DFT results

Task: estimate the DFT-PBE result for B2 ruthenium aluminide.
Answer: cell volume per atom 13.6 A^3/atom
Measurements on it find a volume of 13.39 Å³/atom (diffraction).

Task: estimate the GFN1-xTB (tight binding) result for ordered Sn₀.₂₅Si₀.₇₅ [P4̄m2].
Answer: cell volume per atom 24.1 A^3/atom

Task: estimate the PET-MAD-S 1.6 (machine-learned potential) result for W₂Mo intermetallic [P3̄m1].
Answer: cell volume per atom 15.9 A^3/atom

Q: What does DFT-PBE give for alpha-lithium oxide (at 10 GPa)?
A: The cell volume per atom is 7.5 A^3/atom.
In the lab, Li2O (Fm-3m) at ambient pressure shows a volume of 8.26 Å³/atom (diffraction).